SevenNet-l3i5 (machine-learned potential) gives rock-salt HfN (No. 225) a polycrystalline P-wave velocity of 5.517 km/s, a polycrystalline shear wave velocity of 2.935 km/s and an elastic Debye temperature θD of 430.4 K. Experiment gives HfN (Fm-3m) a Debye temperature of 291 K (NaCl type, 298 K, diffraction, X-ray Debye-Waller factors). PET-OMAD-S (machine-learned potential) predicts that B2 KCl (Pm-3m) has a polycrystalline P-wave velocity of 3.917 km/s, a polycrystalline shear wave velocity of 2.185 km/s and an elastic Debye temperature θD of 244.2 K. In the lab, KCl (Fm-3m) shows a Debye temperature of 224 K (273 K, from elastic constants). In the lab, KCl (rock salt, Fm-3m) shows a longitudinal speed of sound of 3.945 km/s (295 K, Hill average from single-crystal elastic constants, ultrasonic pulse). In the lab, KCl (sylvite, Fm-3m) shows a transverse speed of sound of 2.18 km/s (isotropic polycrystalline average). PBE predicts that rock-salt ScN (No. 225) has a polycrystalline P-wave velocity of 9.761 km/s, a polycrystalline shear wave velocity of 6.040 km/s and an elastic Debye temperature θD of 879.2 K. Experiment gives ScN (Fm-3m) a Debye temperature of 721 K. PET-OMAD-S (machine-learned potential) gives cubic Mg₃Sb₂P₄ (No. 215) a polycrystalline P-wave velocity of 4.414 km/s, a polycrystalline shear wave velocity of 1.504 km/s and an elastic Debye temperature θD of 174.1 K. PET-OMAD-S (machine-learned potential) predicts that B2 RbCl has a polycrystalline P-wave velocity of 3.193 km/s, a polycrystalline shear wave velocity of 1.821 km/s and an elastic Debye temperature θD of 195.4 K. In the lab, RbCl (Fm-3m) shows a longitudinal speed of sound of 3.07 km/s (298 K) and a Debye temperature of 165 K. In the lab, RbCl (rock salt, Fm-3m) shows a transverse speed of sound of 1.658 km/s (298 K, Hill average of single-crystal elastic constants, ultrasonic pulse). PBE gives fluorite-type SrCl2 (Fm-3m) a polycrystalline P-wave velocity of 4.159 km/s, a polycrystalline shear wave velocity of 2.102 km/s and an elastic Debye temperature θD of 228.5 K. As measured, it has a longitudinal speed of sound of 4.152 km/s (fluorite, 300 K, isotropic Hill average from single-crystal constants, pulse ultrasonic elastic constants), a transverse speed of sound of 2.116 km/s (fluorite) and a Debye temperature of 235.7 K (fluorite, single crystal, 300 K, from elastic constants, isotropic Hill average from single-crystal elastic constants, ultrasonic pulse).